Ga2Al4NAs5 (P3m1) | GFN1-xTB (tight binding) | V/N: 20.6 Å³ per atom
SrCaRh$_{3}$O$_{8}$ (strontium calcium rhodium oxide) (R3m, #160) | MACE-MPA-0 (machine-learned potential) | G$_{VRH}$: 33.10 GPa | polycrystalline Young's modulus (Hill): 90.02 GPa | elastic tensor component C$_{11}$: 175.4 GPa | elastic tensor component C$_{12}$: 103.7 GPa | elastic tensor component C$_{13}$: 73.47 GPa | elastic tensor component C$_{33}$: 132.4 GPa
TaWCo6 (P-6m2), -2.4% biaxial strain in the (11-20) plane | PBEsol (remark: doubtful) | strain component in the direction normal to (11$\bar{2}$0): 2.162 %
ordered Cd$_{0.5}$Zn$_{0.5}$Te (P$\bar{4}$m2, #115) | PBE | V/N: 33.0 Å³ per atom
ordered ZnSn$_{0.5}$Ge$_{0.5}$O$_{3}$ (R3, #146) | SevenNet-0 (machine-learned potential) | formation energy: -1.53 eV per atom
α-MgCl$_{2}$ | rev-vdW-DF2 | V/N: 22.1 Å³ per atom; vs observed: volume 21.88 Å³/atom (diffraction)
Ta2WMo2 (Fmmm), +1.6% uniaxial strain along [001] | LDA (VWN) | near-Fermi-level density of states (DOS, window half-width ≈ 0.2 eV): 0.547 states/eV per atom
Co-Pd compound Co$_{4}$Pd (Cmcm, #63), under uniaxial strain of +3% in the [100] direction, other dimensions fixed | SevenNet-l3i5 (machine-learned potential) | energy difference ΔE with respect to the unstrained lattice: 8.912 meV per atom | applied uniaxial stress (σ > 0 for tension): 7.522 GPa
ScB$_{7}$N$_{8}$ (Imm2, #44) | PBE+D3(BJ) | V/N: 9.5 Å³ per atom
Ag-Cu-Sn compound Ag$_{3}$Cu$_{3}$Sn$_{2}$ (Pm, #6), (001) in-plane biaxial strain of -2% | PET-OMAD-S (machine-learned potential) | energy difference ΔE with respect to the unstrained lattice: 3.653 meV per atom | mean biaxial stress (tension positive): -1.865 GPa
Ba$_{2}$LaNbS$_{6}$ (barium lanthanum niobium sulfide) (C2/m, #12) | SevenNet-l3i5 (machine-learned potential) | formation energy: -1.70 eV per atom
Ga2SbCl (P-6m2) | rev-vdW-DF2 | near-Fermi-level density of states (DOS, window half-width ≈ 0.2 eV): 0.250 states/eV per atom
Ag-Ga compound Ag$_{3}$Ga$_{4}$ (Amm2, #38) | r²SCAN | density: 8.083 g/cm3 | average nearest-neighbour interatomic distance: 2.738 Å | lattice parameter a: 3.103 Å | b-axis lattice constant: 4.406 Å | c: 18.10 Å | average first-shell bond length around the Ga site: 2.945 Å
NbWS$_{3}$Te (P3m1, #156), (0001) in-plane biaxial strain of +1.5% | PBE+D3(BJ) | near-Fermi-level density of states (DOS, window half-width ≈ 0.2 eV): 0.872 states/eV per atom | energy difference ΔE with respect to the unstrained lattice: 2.432 meV per atom | mean biaxial stress (tension positive): 0.390 GPa
In$_{2}$GaN$_{3}$ (indium gallium nitride) (P3m1, #156) | r²SCAN | density: 6.662 g/cm3 | average nearest-neighbour interatomic distance: 2.057 Å | lattice parameter a: 3.414 Å | c: 16.85 Å | mean bond length between the N site and its 4 nearest neighbours: 2.098 Å
Pt$_{3}$NiSi$_{4}$ (platinum nickel silicide) (Pm, #6), (010) in-plane biaxial strain of +2% | PBE | V/N: 14.8 Å³ per atom
ilmenite CdTiO3 (R-3) | PBEsol (remark: without LO-TO splitting) | top zone-centre optical mode: 675 cm^-1; vs observed: highest zone-centre phonon 694 cm⁻¹ (powder, Raman spectroscopy)
SnWS$_{3}$Se (P3m1, #156) | LDA (remark: doubtful: it includes the strain energy of another functional's geometry) | formation energy: -0.44 eV per atom
MgScGaO$_{4}$ (magnesium scandium gallium oxide) (R3m, #160) | SevenNet-l3i5 (machine-learned potential) (remark: without LO-TO splitting) | top zone-centre optical mode: 629 cm^-1
Hg$_{2}$PBr (P3m1, #156) | PBE | near-Fermi-level density of states (DOS, window half-width ≈ 0.2 eV): 0.286 states/eV per atom | Fermi velocity averaged over the Fermi surface: 6.110 10⁵ m/s
ordered Ga$_{0.6}$Al$_{0.4}$As$_{0.8}$Sb$_{0.2}$ (R3m, #160), (0001) in-plane biaxial strain of +0.8% | PBEsol | V/N: 24.3 Å³ per atom
Cu$_{2}$Cd$_{3}$P$_{10}$ (copper cadmium phosphide) (R3m, #160), ε_[1$\bar{1}$00] = -1%, uniaxial | PBEsol | lattice parameter a: 7.337 Å | c: 17.99 Å | density: 4.566 g/cm3 | average nearest-neighbour interatomic distance: 2.269 Å | minimum first-shell coordination distance d$_{min}$ of P: 2.183 Å | maximum first-shell bond length around phosphorus: 2.297 Å
RuCo$_{2}$Si$_{3}$ (ruthenium cobalt silicide) (P4/mmm, #123) | PET-OMat-S (machine-learned potential) | V/N: 11.5 Å³ per atom
LaCeH$_{6}$ (lanthanum cerium hydride) (R$\bar{3}$m, #166), (11$\bar{2}$0) in-plane biaxial strain of +1.5% | PBE | c: 19.38 Å | density: 5.556 g/cm3 | average nearest-neighbour interatomic distance: 2.378 Å | minimum first-shell coordination distance d$_{min}$ of Ce: 2.379 Å | maximum first-shell bond length around cerium: 2.404 Å | strain component in the direction normal to (11$\bar{2}$0): -0.653 %